Relaxed structures from a DFT study of Si on O's site in BaTiO3 (P4mm)

They can include metastable forms and reference structures, such as a clean host or a free molecule. Learned potentials proposed many of the starting structures, and made any amorphous part.

A periodic cell (12 Ba, 35 O, 1 Si and 12 Ti atoms, charge +6), relaxed in r2SCAN with forces of up to 0.27 eV/Å left:
60
Lattice="-3.972 -7.944 -4.1134 3.972 -7.944 4.1134 -7.944 3.972 4.1134" pbc="T T T"
Ti -6.117 -6.08 -2.289
O -4.183 -5.935 -2.182
O -3.911 -9.868 -2.061
Ba -4.022 -7.948 -0.087
Ba -3.984 -4.061 -0.106
Ba -7.898 -4.039 -0.106
O -5.995 -9.921 0.037
O -2.007 -9.775 0.029
O -5.981 -5.955 0.025
O -1.982 -2.183 0.01
O -5.932 -2.029 0.046
O -9.91 -5.944 0.075
O -1.952 -5.981 0.243
Si -10.836 -1.987 1.016
O -9.989 -3.314 1.618
O -9.971 -0.692 1.659
Ti -5.784 -9.996 1.846
Ti -1.94 -9.983 1.922
Ti -9.91 -6.079 1.938
Ti -5.974 -6.024 1.858
Ti -5.721 -2.114 1.852
Ti -1.965 -2.142 1.919
O -2.035 -11.834 1.977
O -6.038 -7.918 2.001
O -3.878 -2.017 2.042
O -2.033 0.017 1.969
O 0.042 -10.006 2.056
O -3.998 -9.905 2.094
O 2.022 -7.995 2.098
O -9.893 -7.916 2.082
O -1.963 -7.935 2.127
O -3.971 -6.004 2.08
O -0.005 -5.982 2.066
Ti 1.769 -5.978 2.079
O -7.997 -5.801 2.063
O -5.863 -3.983 2.054
O -1.931 -3.98 2.109
O -5.882 0.025 2.058
Ti -2.098 -6.071 2.214
O -7.552 -1.977 2.399
Ti -9.236 -2.027 2.735
O -6.848 -9.916 3.553
Ba -8.075 -7.65 3.967
Ba -3.946 -0.021 4.002
Ba -8.065 3.655 3.981
Ba -3.972 -7.976 4.074
Ba -0.019 -8.04 4.072
O -2.006 -6.003 4.149
O 1.992 -5.972 4.066
Ba -3.959 -4.016 4.054
Ba -0.026 -3.971 4.083
Ba -7.759 -4.107 4.202
Ba -7.77 0.067 4.212
O -5.94 -6.026 4.251
O -5.694 -2.01 4.449
Ti -1.993 -6.063 6.066
Ti -5.93 -5.868 6.08
O -0.044 -5.925 6.123
O -2.057 -3.945 6.118
O -4.014 -6.13 6.19

A periodic cell (12 Ba, 35 O, 1 Si and 12 Ti atoms, charge +6), relaxed in HSE06:
60
Lattice="-3.972 -7.944 -4.1134 3.972 -7.944 4.1134 -7.944 3.972 4.1134" pbc="T T T"
Ti -5.878 -5.781 -2.055
O -2.078 -7.919 -2.036
Ti -2.038 -6.148 -1.946
O -7.892 -5.901 -1.882
O -4.017 -5.825 -1.835
Ba -7.88 -7.909 -0.065
O -1.947 -2.047 -0.075
Ba -0.01 -15.793 0.009
Ba -0.427 -11.802 0.004
O -1.985 -5.943 0.044
Ba -7.906 -3.772 0.03
Ba -3.957 -7.959 0.107
O -9.898 -5.87 0.072
O -5.996 -5.94 0.114
Ba -3.952 -3.944 0.068
O -1.972 -13.882 0.246
O -5.846 -1.972 0.171
O -2.114 -9.855 0.335
Ti -6.18 -10.115 1.749
Ti -9.861 -5.955 1.835
Ti -5.945 -5.851 1.855
Ti -1.832 -5.891 1.889
O 0.087 -10.008 2.034
O 0.053 -5.962 2.023
O -0.006 -2.026 2.048
Ti -5.705 -1.948 2.025
Ti -1.821 -1.909 2.004
O -8.228 -1.791 2.042
Ti -1.703 -9.82 2.092
O -4.11 -6.052 2.134
O -1.968 -4.081 2.051
O -3.934 -2.052 2.117
O -1.938 -0.115 2.085
O -5.861 -11.838 2.151
O -2.055 -11.84 2.198
O -6.419 -7.902 2.172
O -1.855 -7.914 2.16
O -8.061 -5.846 2.151
O -5.982 -3.993 2.164
O -5.787 0.005 2.204
O -4.572 -9.338 2.682
Si -5.688 -8.402 3.535
Ba -3.931 -4.097 3.991
Ba 0.073 -3.971 4.031
Ba 0.185 -7.85 4.13
Ba -7.945 -3.964 4.062
O -1.927 -2.055 4.109
O -5.975 -2.003 4.124
Ba -7.856 0.036 4.052
Ba -3.256 -7.739 4.323
O -6.36 -9.63 4.355
O -1.773 -5.812 4.36
O -5.757 -7.081 4.516
Ti -5.955 -1.918 5.891
O -5.954 -4.055 6.053
O -4.035 -2.116 6.069
O -5.952 -0.019 6.082
O -3.967 -5.934 6.231
Ti -1.731 -5.867 6.191
Ti -5.783 -5.812 6.285

A periodic cell (12 Ba, 35 O, 1 Si and 12 Ti atoms, charge +5, net moment 1 μB), relaxed in HSE06 with forces of up to 0.14 eV/Å left:
60
Lattice="-3.972 -7.944 -4.1134 3.972 -7.944 4.1134 -7.944 3.972 4.1134" pbc="T T T"
Ti -6.132 -5.877 -2.342
O -4.101 -6 -2.2
O -3.938 -9.889 -2.057
O -1.96 -11.869 -2.02
O -1.946 -3.948 -1.997
Ti -1.438 -5.592 -1.435
Ba -0.099 -11.762 -0.092
Ba -4.013 -7.912 -0.093
Ba -7.926 -4.024 -0.116
Ba -4.042 -3.969 -0.08
O -2 -9.828 0.037
O -6.025 -9.903 0.052
O -5.991 -5.952 0.075
O -9.935 -5.914 0.118
O -2.026 -2.078 0.12
O -5.961 -2.018 0.075
O -2.032 -5.987 0.205
Si -10.767 -2.45 1.104
Ti -5.768 -9.982 1.835
Ti -1.947 -9.819 1.867
Ti -9.919 -6.055 1.94
Ti -6.024 -6.021 1.859
O -9.953 -3.609 1.861
Ti -5.83 -2.073 1.86
Ti -2.026 -1.898 1.934
O -2.022 -11.986 1.976
O -0.015 -9.964 2.02
O -6.065 -7.958 2.028
O -0.051 -5.963 2.05
Ti 1.695 -6.015 2.022
O -2.023 -0.038 1.993
O -5.924 0.086 2.044
O -4 -9.948 2.051
O -2.012 -8.026 2.096
O 1.961 -7.962 2.062
O -4.012 -5.991 2.095
O -7.981 -5.864 2.07
Ti -2.156 -5.851 2.122
O -2.017 -4.039 2.125
O -5.946 -3.949 2.061
O -3.965 -1.993 2.064
O -7.722 -1.89 2.207
O -6.561 -10.007 3.72
Ba -4.005 -7.963 4.035
Ba -0.066 -7.997 4.048
O 1.999 -5.968 4.035
Ba -4.031 -3.964 4.035
Ba -0.053 -3.921 4.028
Ba -3.985 0.027 3.972
O -2.032 -6.004 4.113
Ba -7.873 -4.019 4.071
O -5.994 -5.99 4.203
Ba -7.781 0.148 4.222
O -5.808 -1.955 4.399
Ti -6.012 -5.967 5.971
Ti -2.054 -6.025 5.961
O -3.992 -5.994 6.129
O -0.02 -5.931 6.077
O -2.074 -3.927 6.078
Ba -4.205 -4.313 7.984

A periodic cell (12 Ba, 35 O, 1 Si and 12 Ti atoms, charge +6), relaxed in DD-RSH-CAM with forces of up to 0.10 eV/Å left:
60
Lattice="-3.972 -7.944 -4.1134 3.972 -7.944 4.1134 -7.944 3.972 4.1134" pbc="T T T"
O -2.093 -7.938 -2.054
Ti -5.877 -5.75 -2.018
Ti -2.07 -6.164 -1.943
O -7.893 -5.886 -1.88
O -4.018 -5.843 -1.797
Ba -7.873 -7.903 -0.076
O -1.928 -2.04 -0.079
Ba -0.031 -15.78 0.01
Ba -0.455 -11.777 -0.005
O -9.907 -5.873 0.034
Ba -7.915 -3.753 0.031
Ba -3.95 -7.971 0.124
O -1.977 -5.975 0.053
O -6.009 -5.948 0.101
Ba -3.923 -3.955 0.081
O -5.835 -1.965 0.162
O -1.964 -13.865 0.294
O -2.125 -9.851 0.411
Ti -6.187 -10.113 1.746
Ti -9.883 -5.952 1.786
Ti -5.962 -5.851 1.84
Ti -1.78 -5.909 1.882
O 0.112 -9.99 2.048
O 0.076 -5.965 2.001
O -1.951 -4.102 2.048
O 0.013 -2.043 2.041
Ti -5.673 -1.944 2.019
Ti -1.811 -1.921 2.004
O -8.276 -1.791 2.03
O -5.868 -11.833 2.141
Ti -1.666 -9.807 2.137
O -4.162 -6.058 2.131
O -8.087 -5.842 2.124
O -5.986 -3.991 2.138
O -3.912 -2.06 2.105
O -1.925 -0.151 2.09
O -2.018 -11.836 2.235
O -6.436 -7.883 2.208
O -1.836 -7.896 2.185
O -5.771 -0.014 2.19
O -4.631 -9.34 2.717
Si -5.729 -8.403 3.568
Ba -3.913 -4.109 3.971
Ba -7.948 -3.975 4.042
Ba 0.08 -3.971 4.026
Ba -7.86 0.028 4.018
O -1.918 -2.054 4.114
O -5.965 -2.01 4.086
Ba 0.206 -7.827 4.15
Ba -3.266 -7.733 4.321
O -6.41 -9.62 4.378
O -1.761 -5.815 4.366
O -5.773 -7.102 4.558
Ti -5.94 -1.921 5.846
O -5.943 -4.042 6.045
O -4.037 -2.109 6.045
O -5.948 -0.03 6.046
O -3.965 -5.923 6.22
Ti -1.729 -5.848 6.189
Ti -5.78 -5.801 6.286

A periodic cell (12 Ba, 35 O, 1 Si and 12 Ti atoms, charge +5, net moment 1 μB), relaxed in DD-RSH-CAM with forces of up to 0.15 eV/Å left:
60
Lattice="-3.972 -7.944 -4.1134 3.972 -7.944 4.1134 -7.944 3.972 4.1134" pbc="T T T"
Ti -6.145 -5.888 -2.36
O -4.121 -6.014 -2.249
O -1.974 -11.874 -2.005
O -3.941 -9.88 -2.047
O -1.937 -3.942 -1.985
Ti -1.422 -5.59 -1.424
Ba -0.094 -11.762 -0.092
Ba -4.016 -7.904 -0.101
Ba -7.924 -4.036 -0.117
Ba -4.047 -3.975 -0.087
O -1.999 -9.833 0.029
O -6.022 -9.898 0.059
O -5.993 -5.959 0.099
O -2.026 -2.075 0.134
O -5.959 -2.023 0.07
O -2.038 -5.968 0.206
O -9.932 -5.907 0.152
Si -10.768 -2.437 1.096
Ti -5.746 -9.977 1.831
Ti -5.834 -2.079 1.845
Ti -1.943 -9.823 1.857
Ti -6.02 -6.024 1.871
O -9.936 -3.551 1.873
Ti -2.037 -1.898 1.936
O -2.022 -12.009 1.964
O -3.984 -9.951 2.04
O -0.015 -9.975 2.017
O -6.048 -7.959 2.033
Ti -9.923 -6.079 1.958
O -0.072 -5.969 2.047
Ti 1.674 -6.031 2.039
O -2.032 -0.041 1.99
O -5.923 0.104 2.031
O -2.015 -8.041 2.082
O 1.945 -7.973 2.072
O -4.014 -5.991 2.095
O -7.98 -5.877 2.08
Ti -2.156 -5.842 2.112
O -2.027 -4.038 2.127
O -5.948 -3.943 2.059
O -3.97 -1.989 2.061
O -7.7 -1.877 2.225
O -6.525 -10.005 3.724
Ba -3.997 -7.961 4.031
Ba -0.074 -8.008 4.043
O 1.978 -5.976 4.026
Ba -4.037 -3.957 4.034
Ba -0.058 -3.919 4.022
Ba -3.994 0.029 3.97
O -2.04 -5.997 4.103
Ba -7.872 -4.028 4.069
O -5.991 -5.991 4.216
Ba -7.769 0.162 4.222
O -5.804 -1.959 4.434
Ti -2.053 -6.021 5.936
Ti -6.011 -5.974 5.975
O -3.987 -5.981 6.123
O -0.029 -5.931 6.066
O -2.063 -3.916 6.072
Ba -4.192 -4.317 7.987

A periodic cell (12 Ba, 36 O and 12 Ti atoms), relaxed in DD-RSH-CAM:
60
Lattice="-3.972 -7.944 -4.1134 3.972 -7.944 4.1134 -7.944 3.972 4.1134" pbc="T T T"
Ti -5.869 -5.905 -2.172
O -1.982 -11.966 -2.005
O -1.982 -8 -2.002
O -3.998 -5.986 -2.005
O -1.983 -4.022 -1.998
Ba -3.927 -11.907 -0.046
Ba -3.924 -7.938 -0.048
Ba -7.902 -3.962 -0.042
Ba -3.925 -3.962 -0.045
O -1.969 -13.918 0.144
O -5.946 -9.947 0.14
O -1.971 -9.946 0.139
O -9.911 -5.974 0.14
O -5.944 -5.976 0.131
O -1.967 -5.976 0.139
O -5.946 -2.002 0.137
O -1.969 -2.001 0.13
Ti -5.874 -9.891 1.933
Ti -1.898 -9.88 1.938
Ti -9.84 -5.921 1.937
Ti -5.872 -5.922 1.927
Ti -1.901 -5.911 1.937
Ti -9.843 -1.944 1.946
Ti -5.875 -1.943 1.934
Ti -1.9 -1.936 1.932
O -5.959 -11.966 2.112
O -1.987 -11.973 2.111
O -4.006 -9.957 2.105
O -0.035 -9.957 2.111
O -5.956 -7.995 2.105
O -1.986 -7.997 2.109
O 1.989 -7.99 2.113
O -7.97 -5.99 2.103
O -4.001 -5.99 2.102
O -0.029 -5.986 2.105
O -5.955 -4.03 2.104
O -1.988 -4.031 2.106
O -7.97 -2.011 2.109
O -4.005 -2.019 2.104
O -0.034 -2.017 2.104
O -5.957 -0.053 2.108
O -1.989 -0.062 2.107
O -3.999 1.957 2.109
Ba -7.898 -11.904 4.076
Ba -7.897 -7.936 4.071
Ba -3.935 -7.932 4.066
Ba 0.045 -7.931 4.07
Ba -7.892 -3.967 4.067
Ba -3.931 -3.972 4.065
Ba -7.894 0.01 4.073
Ba -3.93 0.005 4.065
O -5.942 -9.944 4.264
O -5.942 -5.975 4.267
O -1.972 -5.972 4.256
O -5.94 -2.002 4.256
Ti -5.863 -5.921 6.064
Ti -1.896 -5.914 6.052
Ti -5.872 -1.953 6.053
O -3.996 -5.982 6.227
O -3.998 -2.013 6.222

A periodic cell (12 Ba, 35 O, 1 Si and 12 Ti atoms, charge +5, atomic moments summing to 0.8 μB), relaxed in r2SCAN with forces of up to 0.13 eV/Å left:
60
Lattice="-3.972 -7.944 -4.1134 3.972 -7.944 4.1134 -7.944 3.972 4.1134" pbc="T T T"
Ti -6.126 -5.896 -2.281
O -4.089 -6.007 -2.206
O -3.949 -9.883 -2.064
O -1.962 -3.953 -2.009
Ti -1.438 -5.596 -1.417
Ba -0.091 -11.772 -0.078
Ba -3.999 -7.912 -0.087
Ba -7.927 -3.999 -0.097
Ba -4.031 -3.974 -0.07
O -2.006 -9.838 0.005
O -5.988 -5.952 0.032
O -5.959 -2.004 0.036
O -9.941 -5.898 0.063
O -2.037 -2.08 0.086
O -2.034 -5.992 0.227
Si -10.74 -2.46 1.113
Ti -5.772 -9.97 1.824
Ti -1.94 -9.834 1.889
Ti -9.925 -6.038 1.942
Ti -6.024 -6.009 1.869
O -9.957 -3.649 1.879
Ti -5.828 -2.061 1.862
Ti -2.024 -1.923 1.948
O -2.012 -11.97 1.988
O -0.012 -9.957 2.023
O -3.987 -9.944 2.038
O -6.078 -7.965 2.015
O 1.962 -7.95 2.042
Ti 1.712 -6.002 2.027
O -5.952 -3.951 2.048
O -2.02 -0.03 1.994
O -2.014 -8.005 2.092
O -9.89 -7.909 2.081
O -4.035 -5.995 2.09
O -0.062 -5.959 2.058
O -7.989 -5.866 2.051
O -2.012 -4.026 2.118
O -3.962 -1.994 2.059
O -5.936 0.068 2.054
Ti -2.147 -5.876 2.159
O -7.726 -1.906 2.17
O -6.5 -10.009 3.731
Ba 3.725 -8.253 3.88
O 2.01 -5.969 4.041
Ba -4.036 -3.974 4.037
Ba -0.036 -3.931 4.044
Ba -3.986 0.036 3.985
Ba -4.016 -7.976 4.056
Ba -0.057 -7.985 4.061
O -2.034 -5.995 4.119
Ba -7.886 -4.022 4.077
O -2.054 -1.961 4.13
O -5.99 -5.99 4.177
Ba -7.794 0.144 4.232
O -5.832 -1.954 4.352
Ti -6.005 -5.967 5.989
Ti -2.054 -6.019 6.011
O -4.004 -6.002 6.127
O -0.036 -5.924 6.09
O -2.096 -3.916 6.078
